A sheet of 2H-WTe2 in P63/mmc (3 layers) was studied in r²SCAN+rVV10, where its electron affinity equals 3.72 eV.

a (11-20)-oriented Al$_{2}$GaP$_{3}$ surface in P3m1 (5.8 Å film) was studied in MS2, where its electron affinity equals 5.08 eV.

The (11-20) surface of CaTiO2Te in P3m1 (7.3 Å film) was studied in DFT-PBEsol, where its electron affinity equals 3.38 eV.

An isolated sheet of S$_{4}$Te$_{2}$W$_{3}$ was studied in DFT-PBE, where its electron affinity equals 3.52 eV.

Within DFT-PBE, the (100) surface of Te5Se in C2 (5.8 Å film) is found to have an electron affinity of 5.31 eV.

a (110)-oriented rock-salt lead telluride surface in Fm-3m (9.1 Å film) was studied in revPBE, where its electron affinity equals 3.76 eV. As measured, PbTe (Fm-3m) has an electron affinity of 4.6 eV (photoemission).

a (100)-oriented Cd$_{2}$PbS$_{3}$ surface in Imm2 (8.4 Å film) was studied in DFT-PBE, where its electron affinity equals 3.22 eV.

An isolated sheet of arsenic selenide was studied in hybrid DFT (HSE06), where its electron affinity equals 4.46 eV.

Within DFT-PBEsol, a (100)-oriented rutile germania surface (6.6 Å film) is found to have an electron affinity of 6.07 eV.

a (100)-oriented InN$_{3}$Sc$_{2}$ surface in C2/m (9.6 Å film) was studied in DFT-PBEsol, where its electron affinity equals 3.86 eV.

The (11-20) surface of wurtzite MgO in P63mc (9.9 Å film) was studied in HSE06@PBE, where its electron affinity equals 2.26 eV. In experiments on MgO (rocksalt, Fm-3m), the electron affinity is 0.85 eV (300 K).

Within hybrid DFT (HSE06), a (11-20)-oriented STeZn$_{2}$ surface in P3m1 (8.1 Å film) is found to have an electron affinity of 3.04 eV.